{"compound": "hexagonal zirconium mononitride", "space_group": "P63/mmc", "measured": "ZrN (Fm-3m): volume = 11.99 Å³/atom (diffraction)", "method": "DFT-PBE", "volume [Å³ per atom]": 12}
{"compound": "purple plague (AuAl2)", "space_group": "Fm-3m", "measured": "volume = 18.00 Å³/atom (diffraction)", "method": "PET-OMAD-S (machine-learned potential)", "volume [Å³ per atom]": 18}
{"compound": "trigonal Ta2NbCrN4", "space_group": "P3m1", "system": "(11-20) plane strained biaxially by -0.75%", "method": "SevenNet-0 (machine-learned potential)", "remark": "doubtful: it relaxed to a cell whose proportions differ from the given one's by over 8%", "volume [Å³ per atom]": 12}
{"compound": "Zn3InAlO6", "space_group": "R3m", "method": "PET-MAD-S 1.6 (machine-learned potential)", "volume [Å³ per atom]": 11}